Formula & Symmetry & Case & Functional & Volume [Å³ per atom] & measured \\
\hline
orthorhombic HfNbTa2Si2 & Amm2 & at 6 GPa & DFT (LDA) & 15.8 & - \\
orthorhombic Sr2BiTaO6 & Amm2 & - & r2SCAN+rVV10 & 22.5 & - \\
hexagonal CaCdPb & P-62m & +2% [1-100] uniaxial strain & PBE+D3 & 28.0 & - \\
rhombohedral ordered CdS0.75Se0.25 & R3m & (0001)-plane biaxial strain: -1% & DFT-PBE & 26.7 & - \\
rhombohedral YGa3O6 & R3 & (0001)-plane biaxial strain: -1% & r2SCAN+D3(BJ)-ATM & 10.4 & - \\
cubic PbZrO3 & Pm-3m & - & SCAN & 14.3 & PbZrO3 (Pbam): volume = 14.27 Å³/atom (100 K, diffraction) \\
orthorhombic Ta2NbC3 & Immm & - & DFT (r2SCAN) & 11.2 & - \\
monoclinic ordered In0.75Ga0.25N & Cm & Cm atomic arrangement with 46% mixed pairs & DFT (r2SCAN) & 14.5 & - \\
Ti6GaSb & P-6m2 & at 10 GPa & DFT-PBE & 15.9 & - \\
Sn6SSe5 & Amm2 & - & rev-vdW-DF2 & 26.4 & - \\
orthorhombic SiTeO4 & Cmmm & - & DFT-PBE & 11.2 & - \\
tetragonal TiCo2Al & P4/mmm & (001)-plane biaxial strain: +1% & DFT-PBE & 12.6 & - \\
tetragonal YInN2 & P4/nmm & (001)-plane biaxial strain: -0.75% & MACE-MPA-0+D3(BJ) (machine-learned potential) & 13.6 & - \\
monoclinic ordered PtGe0.5Si0.5 & P21/m & (010)-plane biaxial strain: +1% & DFT-PBE & 16.3 & - \\
trigonal CuCdAlO3 & P3m1 & - & DFT (r2SCAN) & 10.6 & - \\
VNiP2S6 & C2 & - & rVV10 & 19.3 & - \\